Calculated properties

We ran HSE on orthorhombic CdAuCsSe<sub>2</sub> (Cmme) (biaxially strained by +0.75% in the (001) plane) and found that its calculated E<sub>g</sub> (direct) is 3.180 eV.
When hexagonal Al<sub>4</sub>SiC<sub>4</sub> (biaxially strained by -0.75% in the (0001) plane) is calculated with DD-PBE0, the calculated E<sub>g</sub> (direct) is 2.675 eV. Measurements on unstrained Al4SiC4 (hexagonal wurtzite-type Al4SiC4, P63mc) find a smallest direct gap of 3.2 eV (phase modulated spectroscopic ellipsometry).
We ran r²SCAN+SOC on M'-LuTaO4 (P2/c) and found that its calculated E<sub>g</sub> (direct) is 4.851 eV.
When trigonal MgBaSbH (P3m1) is calculated with HSE, the calculated E<sub>g</sub> (direct) is 2.715 eV.
When orthorhombic InLaSe<sub>2</sub> (Pmn2<sub>1</sub>) is calculated with HSE, the calculated E<sub>g</sub> (direct) is 1.724 eV, the harmonic mean of the directional hole effective masses is 0.283 m₀, the Voigt–Reuss–Hill shear modulus is 30.57 GPa, the polycrystalline Young's modulus (Hill) is 76.64 GPa, the Hill-averaged Poisson ratio is 0.253 and the longitudinal acoustic velocity (polycrystalline average) is 3.816 km/s.
We ran HSE on triclinic ZrNa<sub>2</sub>Rb<sub>2</sub>S<sub>3</sub>Se (P1) (in the unit cell of Cs<sub>2</sub>Na<sub>2</sub>ZrS<sub>3</sub>Se) and found that its calculated E<sub>g</sub> (direct) is 3.821 eV.
We ran B3PW91 on In2Si2S3O3 (P1) and found that its calculated E<sub>g</sub> (direct) is 3.254 eV.
When tetragonal ordered Ga<sub>0.6</sub>Al<sub>0.4</sub>N (I-4m2) is calculated with r²SCANh, the calculated E<sub>g</sub> (direct) is 3.680 eV. In the lab, Ga0.6Al0.4N (alloy, wurtzite, P63mc) shows a band gap of 4.22 eV (film, 295 K, optical transmission).
We ran r²SCAN on trigonal IrSnNaH<sub>6</sub> (P3m1) and found that its calculated E<sub>g</sub> (direct) is 2.234 eV.
When tetragonal ScLiO<sub>2</sub> (I4<sub>1</sub>/amd) (in the unit cell of LiAlO<sub>2</sub>) is calculated with HSE, the calculated E<sub>g</sub> (direct) is 5.425 eV.
We ran GGA-PBEsol on orthorhombic SnLi<sub>2</sub>K<sub>2</sub>Te<sub>4</sub> (Fmm2) (biaxially strained by +2.4% in the (001) plane) and found that its calculated E<sub>g</sub> (direct) is 1.190 eV.
When hexagonal AgY<sub>2</sub>RbS<sub>4</sub> (P-6m2) is calculated with LDA, the calculated E<sub>g</sub> (direct) is 2.115 eV.